First-principles data

Task: estimate the r2SCAN meta-GGA result for neutral Al_Ga (site 3 of 3) in In2Ga3AlN6 (Pm) (24-site supercell, all Δμ = 0 relative to the elemental phases) (remark: doubtful: it includes the strain energy of another functional's geometry).
Answer: formation energy -1.78 eV

Task: estimate the HSE06@PBE result for a 2D form of gallium(II) sulfide (R3m) (3L).
Answer: calculated band gap 2.57 eV
In the lab, GaS (3-layer polytype, R3m) shows a band gap of 2.53 eV (nanostructure, optical).